- Sc5Ru in P-1: r2SCAN+rVV10 volume per atom 22 Å3/atom
- tetragonal CuBS<sub>2</sub> in I-42d, B-site Sb, substitution level 1/8: HSE06 theoretical widest band gap in the vicinity of the Fermi level 1.561 eV, theoretical energy gap between occupied and unoccupied states 1.561 eV; vs experimental value: undoped CuBS2 (I-42d): band gap 3.61 eV (powder, UV-Vis diffuse reflectance)
- monoclinic Zr<sub>2</sub>TiS<sub>4</sub>Se<sub>2</sub> in Cm, neutral missing S atom (site 4 of 4), 36 atoms/cell: r2SCAN+D3(BJ) average outward breathing displacement of the defect's nearest neighbours 0.362 Å, maximum displacement of a host atom from its unrelaxed position 0.372 Å
- orthorhombic H<sub>2</sub>HgNCl in Pmma: evGW@r2SCAN theoretical widest band gap in the vicinity of the Fermi level 5.196 eV, theoretical energy gap between occupied and unoccupied states 5.196 eV
- Ba2AuN in R-3m: HSE06 (remark: doubtful) CBM effective mass 0.27 m0
- Mo3WSe8 in Imm2: TASK theoretical bandgap energy 1.2 eV
- Nb2MnPd9 in P4/mmm, neutral Mn-on-Pd antisite (site 3 of 4), 24-atom cell: r²SCAN average outward breathing displacement of the defect's nearest neighbours -0.001 Å, maximum displacement of a host atom from its unrelaxed position 0.018 Å
- Al3N2As in P3m1, neutral Li interstitial, 36-atom cell, from the pure elements: r²SCAN formation energy E<sub>f</sub> 0.4 eV
- monoclinic MgZn<sub>5</sub>STe<sub>3</sub>Se<sub>2</sub> in Pm: SevenNet-l3i5+D3(BJ) (machine-learned potential) transverse wave speed c<sub>T</sub> in a polycrystalline solid 1.879 km/s, θ<sub>D</sub> from elastic constants 214.1 K
- trigonal InGa<sub>2</sub>Al<sub>3</sub>P<sub>6</sub> in P3m1, neutral antisite Ga on the P sublattice (next to 4 Ga), pure-element reservoirs, 48-atom supercell: HSE06 (remark: doubtful: it includes the strain energy of another functional's geometry) formation energy E<sub>f</sub> 2.8 eV
- trigonal SnO<sub>2</sub> (tin(IV) oxide) in P-3m1, nanosheet, 1 monolayer: r²SCAN valence band maximum below the vacuum level 8.8 eV; vs experimental value: SnO2 (P42/mnm): ionisation energy 7.9 eV (valence band maximum relative to vacuum)
- hexagonal SrNiCuSi in P-6m2, neutral interstitial Cu, 32 atoms/cell: r²SCAN maximum displacement of a host atom from its unrelaxed position 0.800 Å